DFT results

hybrid DFT (HSE06) predicts that K2PbCl4 [C2/m] has a computed smallest direct gap of 4.531 eV.
hybrid DFT (HSE06) gives SrPtCuGa$_2$ [P4/nmm, #129] ((001) in-plane biaxial strain of +1.5%) a volume of 19.8 Å³/atom.
PET-OMAD-S (machine-learned potential) predicts that Y$_3$Rh$_2$PdIn$_3$ [P$\bar{6}$2m, #189] has a lowest optical phonon at the zone centre (negative if imaginary) of 72.62 cm⁻¹.
r²SCAN+rVV10 gives TiNiAl$_6$ [C2, #5] (uniaxial [100] strain of -0.8%) a density of states within about 0.4 eV of the Fermi level of 0.380 states/eV per atom, an energy relative to the unstrained cell of 0.496 meV/atom and a uniaxial stress, positive in tension of -1.429 GPa.
DFT-PBEsol predicts that V$_5$Ge [Cmmm, #65] (remark: doubtful: the average over energy may be far from the value at the Fermi level itself, and can even change the other way) has a density of states within about 0.2 eV of the Fermi level of 0.915 states/eV per atom.
DFT-PBEsol predicts that YScAu$_2$Si$_2$ [P3m1, #156] (remark: doubtful: the average over energy may be far from the value at the Fermi level itself, and can even change the other way) has a density of states within about 0.2 eV of the Fermi level of 0.367 states/eV per atom.
DFT-PBEsol predicts that Sr$_3$ZrTi$_2$O$_9$ [P$\bar{3}$m1, #164] has a bulk modulus of 175 GPa.
vdW-DF2 predicts that Co3Sn2S2 [R-3m] has a density of states within about 0.2 eV of the Fermi level of 0.450 states/eV per atom, a spin polarisation near the Fermi level of 54.88 % and a largest spin moment on one atom of 0.333 μB. Measurements on Co3Sn2S2 (R-3m) find an ordered moment of 0.3 μB (rhombohedral shandite, for Co, earlier transport measurements as cited).
DFT-PBEsol gives KAgHgS$_2$ [C2/m, #12] ((010) plane strained biaxially by +3%, remaining dimensions unchanged) an electron effective mass of 0.16 m_e.
DFT (r2SCAN) predicts that HMnOI [Cmc21] has a magnetic moment of 0.00 μB/atom.
EAM (force field) gives PtNi3Cu3Al [R3m] an elastic constant C11 of 212.2 GPa, an elastic constant C12 of 94.96 GPa, an elastic constant C13 of 61.93 GPa, an elastic constant C33 of 222.4 GPa and an elastic constant C44 of 31.04 GPa.
DFT-PBEsol predicts that TiNiAl4 [F222] (remark: without LO-TO splitting) has a highest zone-center phonon of 417 cm-1.
optB88-vdW gives C$_{26}$H$_8$Br$_2$F$_{14}$N$_2$O$_4$ [P$\bar{1}$, #2] (remark: doubtful) an electron effective mass of 1.86 m_e.
DFT (r2SCAN) gives YHfSb [P4/nmm, #129] a density of 8.612 g/cm³, a mean distance to the nearest neighbour of 3.057 Å, a lattice constant a of 4.288 Å, a lattice constant c of 8.162 Å and a mean distance from the Hf site to its 8 nearest neighbours of 3.030 Å.
HSE06+D3(BJ) gives HfGeSeTe$_3$ [Cmc2$_1$, #36] a computed smallest direct gap of 1.125 eV.
DFT-PBEsol gives CsRbMgI4 [#65] a volume of 43.6 Å³/atom.
DFT-PBEsol gives FrRb$_2$Ag$_3$Sb$_2$ [R$\bar{3}$m, #166] a lattice constant a of 6.376 Å, a lattice constant c of 22.90 Å, a density of 5.940 g/cm³ and a mean distance to the nearest neighbour of 3.113 Å.
rVV10 predicts that C$_{14}$H$_{14}$PtO$_{16}$ [P$\bar{1}$, #2] (remark: without LO-TO splitting) has a highest zone-center phonon of 3478 cm-1.
GLLB-SC predicts that BeO [P42/mnm] (-3% uniaxial strain along [100]) has an electron effective mass of 0.60 m_e.
DD-r²SCANH gives LiCd2GaTe4 [I-42m] (on the lattice of LiCd2InTe4) a computed smallest direct gap of 2.171 eV.
PET-OMat-S+D3(BJ) (machine-learned potential) gives ordered InP$_{0.5}$As$_{0.5}$ [R$\bar{3}$m, #166] (remark: without LO-TO splitting) a highest zone-center phonon of 359 cm-1.
TM predicts that TaMo4 [C2/m] has a computed band gap of 0.00 eV.
DFT-PBEsol predicts that vacancy-ordered double perovskite Rb2SeBr6 [Fm-3m] (at 4 GPa) has an electron effective mass of 0.23 m_e.
AM05+SOC gives Nb$_3$Fe [P4/mmm, #123] a density of states within about 0.2 eV of the Fermi level of 0.809 states/eV per atom, a largest spin moment on one atom of 0.793 μB and a largest orbital moment on one atom, in size of 0.032 μB.